Simulation summary

Crystal, Space group, Case, measured, Method, Remark, Highest-frequency Γ mode without LO–TO splitting [cm⁻¹]
InN4Sc2Y, I4/mmm, -, -, PET-MAD-S 1.6 (machine-learned potential), without LO-TO splitting, 530
yuanjiangite (AuSn), -, -1.2% biaxial strain in the (0001) plane, -, r2SCAN, without LO-TO splitting, 152
zinc blende InP, F-43m, +1.8% shear strain between [001] and [110], "unstrained InP (zinc blende (B3), F-43m): highest zone-centre phonon = 306.9 cm⁻¹ (confocal micro-Raman)", HSEsol, without LO-TO splitting, 310
Ni2B, I4/mcm, -2.4% uniaxial strain along [001], -, PET-OMAD-S (machine-learned potential), without LO-TO splitting, 494
GeS2, Ibam, on the lattice of SiS2, -, HSE06+D3, without LO-TO splitting, 482
AlCoIrTi, F-43m, at 4 GPa, -, SevenNet-l3i5 (machine-learned potential), without LO-TO splitting, 265
HfPt2Au, I4/mmm, +0.5% biaxial strain in the (001) plane, -, HSE06, without LO-TO splitting, 149
AlB2-type B2Hf, -, -, -, PBEsol, without LO-TO splitting, 827
chi-Co3W, -, "-3% biaxial strain in the (0001) plane, other dimensions held", -, PBEsol, without LO-TO splitting, 354
As2BaRh2, I4/mmm, on the lattice of BaRh2P2, -, SevenNet-l3i5 (machine-learned potential), without LO-TO splitting, 256
Y6In2GaP3, C2/m, -0.5% biaxial strain in the (010) plane, -, PET-OMat-S (machine-learned potential), without LO-TO splitting, 308
Ge4LuZr, Pm, -, -, PET-OMAD-S (machine-learned potential), without LO-TO splitting, 243
AlC2Hf4P, P-6m2, -, -, PET-MAD-S 1.6 (machine-learned potential), without LO-TO splitting, 561
Mg2YSi2, P4/mmm, -1.6% biaxial strain in the (001) plane, -, HSEsol, without LO-TO splitting, 498
Zr6ScGa2O3, C2/m, -, -, r2SCAN, without LO-TO splitting, 462
C4GePb2Si2Sn, P1, +1% uniaxial strain along [001], -, r2SCAN, without LO-TO splitting, 725
S2Se2Te3Zn7, C2/m, -, -, r2SCAN, without LO-TO splitting, 250
Cd2O8Sn3, C2/m, at 6 GPa, -, r2SCAN, without LO-TO splitting, 672
B2NP, I-42d, -, -, PET-MAD-S 1.6 (machine-learned potential), without LO-TO splitting, 937
BIn3P4, Amm2, -, -, GFN1-xTB (tight binding), without LO-TO splitting, 512
Ga2Se2Te, R-3m, on the lattice of Sb2Se2Te, -, r²SCAN+rVV10, without LO-TO splitting, 191
Ta5Pt, C2/m, -, -, SevenNet-0 (machine-learned potential), without LO-TO splitting, 133
Be2Cd2HgS6Zn, Cm, -, -, PBEsol, without LO-TO splitting, 599
Cu2Sb2Sn, R-3m, -, -, PET-OMat-S (machine-learned potential), without LO-TO splitting, 164
Hg2Cd4SeTe5, P3m1, -, -, PBEsol, without LO-TO splitting, 164
low quartz (O2Si), -, -, "highest zone-centre phonon = 1157 cm⁻¹ (1.5 K, infrared reflectivity fit)", PBEsol, without LO-TO splitting, 1134
TaW4, R-3m, -, -, MACE-MPA-0 (machine-learned potential), without LO-TO splitting, 194
Co2NiPdZr8, P422, -, -, HSE06, without LO-TO splitting, 210
Cl3Sn, R-3, -, -, rVV10, without LO-TO splitting, 349
Ta4MnCo, I422, -, -, PET-OMat-S (machine-learned potential), without LO-TO splitting, 285
MgCdSn2P2As2, P1, +1.5% uniaxial strain along [100], -, r2SCAN, without LO-TO splitting, 350
AlCl6Cs2Li, Fm-3m, -, -, PET-OMAD-S+D3(BJ) (machine-learned potential), without LO-TO splitting, 346